DFT results

According to HSE06@PBE, germanium diiodide (#166) has a theoretical bandgap of 2.60 eV. Experimentally, GeI2 (P-3m1) has a band gap of 2.59 eV (optical measurement).
According to DFT-LDA, a sheet of HfSe2 (P63/mmc) (3 layers) has a theoretical bandgap of 0.16 eV. Experiment gives HfSe2 (P-3m1) a band gap of 1.13 eV (n-type).
At the GGA-PBE level, ordered AlAs0.75Sb0.25 (#8) shows a theoretical bandgap of 0.96 eV.
According to WC, a (100) surface slab of titanium monosilicide (about 10 Å thick, with carbon in place of the outermost silicon) has a theoretical bandgap of 0.00 eV.
At the GFN1-xTB (tight binding) level, PbSi3C4 (P-43m) shows a theoretical bandgap of 2.26 eV.
At the HSE06@PBE level, the ordered Ga0.8Al0.2As(11-20) surface (#8) (4.0 Å thick film) shows a theoretical bandgap of 2.32 eV. Measurements on Ga0.8Al0.2As (alloy, F-43m) find a band gap of 1.7 eV (film, host layers of quantum well solar cell).
According to HSE06@PBE, the α-lithium oxide(311) surface (12.6 Å thick film) has a theoretical bandgap of 4.09 eV. When bulk Li2O (Fm-3m) is measured, the band gap is 8.0 eV (single crystal).
At the HSE03 level, the PbSn4Se5(100) surface (#139) (8.5 Å thick film) shows a theoretical bandgap of 1.13 eV.
According to GLLB-SC, a 2D sheet of InSb3Se2STe3 has a theoretical bandgap of 1.09 eV.
According to HSE06@PBE, 4H-SnS2 (P63mc) has a theoretical bandgap of 1.91 eV. As measured, it has a band gap of 2.22 eV (4-layer polytype, optical absorption).
According to GLLB-SC, a sheet of ZnCl2 (R-3m) (4 layers) has a theoretical bandgap of 6.85 eV.
At the GGA-PBEsol level, the titanium dioxide(001) surface (#62) (4.5 Å thick film) shows a theoretical bandgap of 2.25 eV. In the lab, bulk TiO2 (phase not stated) shows a band gap of 3.0 eV (298 K).
According to PBE+D4, the ordered In0.5Ga0.5N(11-20) surface (#156) (10.1 Å thick film) has a theoretical bandgap of 0.79 eV. In experiments on In0.5Ga0.5N (alloy, wurtzite, P63mc), the band gap is 1.75 eV (film, 295 K, optical absorption).
According to HSE06@PBE, a 2D sheet of ordered GaTe0.5Se0.5 (#156) (1L nanosheet) has a theoretical bandgap of 1.93 eV. Experimentally, GaTe0.5Se0.5 (alloy, monoclinic, C2/m) has a band gap of 1.8 eV (nanostructure, photoluminescence).
According to r²SCAN+D3(BJ), ordered GeSe1.5S0.5 (#8) has a theoretical bandgap of 1.11 eV.
According to r²SCAN+rVV10, LaOs2Si2 (#139) has a theoretical bandgap of 0.00 eV.